Simulation summary

[LAK] AlSb (remark: doubtful): electron effective mass m* = 0.18 m0 [experimental value: electron mass = 0.39 m_e (300 K)]
[DFT-PBEsol] RbO3I [R3m]: a-axis lattice constant = 6.298 Å, c-axis lattice parameter = 7.794 Å, ρ = 4.844 g/cm3, ⟨dNN⟩ = 2.077 Å, average bond length from I to its 3 closest atoms = 1.835 Å [experimental value: a = 6.413 Å, density = 4.56 g/cm³]
[PET-OMAD-S (machine-learned potential)] zincblende BeSe [F-43m]: polycrystalline Poisson's ratio ν (Hill average) = 0.224, longitudinal wave velocity of the polycrystalline aggregate = 5.774 km/s, transverse sound velocity vt of the polycrystalline aggregate = 3.444 km/s, Debye temperature from elastic constants = 442.3 K
[rev-vdW-DF2] α-AlF3 [R-3c], at 10 GPa: calculated minimum direct band gap = 8.695 eV [experimental value: AlF3 (R-3c) at ambient pressure: band gap = 11.0 eV (approximate value)]
[DFT-PBEsol] rutile GeO2 [P42/mnm] (remark: without LO-TO splitting): highest Γ-point phonon frequency = 817 cm⁻¹ [experimental value: highest zone-centre phonon = 873 cm⁻¹ (rutile-type, 300 K, micro-Raman spectroscopy)]
[DFT (r2SCAN)] Ru3Cu [P4/mmm]: formation enthalpy = 0.24 eV/atom
[DFT-PBEsol] AlIn2SbAs2 [I-4m2]: calculated band gap Eg = 0.00 eV
[PET-OMAD-S (machine-learned potential)] NaZnSb [P4/nmm], -1% biaxial strain in the (001) plane: volume per atom = 23.5 Å^3/atom [experimental value: unstrained NaZnSb (P4/nmm): volume = 24.61 Å³/atom (diffraction)]
[DFT-PBEsol] bcc Na, -0.5% biaxial strain in the (110) plane (remark: doubtful): ⟨dNN⟩ = 3.595 Å, shortest Na–X distance (X in the first shell) = 3.595 Å, maximum first-shell bond length around sodium = 3.621 Å
[PBEsol+SOC] Pd, at 2 GPa: electronic density of states near the Fermi level (within about 0.2 eV) = 2.035 states/eV per atom, mean Fermi velocity ⟨vF⟩ = 2.957 10⁵ m/s
[DFT-PBEsol] 3R-CuInO2: Hill-averaged shear modulus GH = 37.23 GPa, VRH Young's modulus = 102.4 GPa, C11 = 180.0 GPa, C12 = 78.66 GPa, C13 = 111.0 GPa
[MS2] GaSb, at 1 GPa: volume per atom = 28.0 Å^3/atom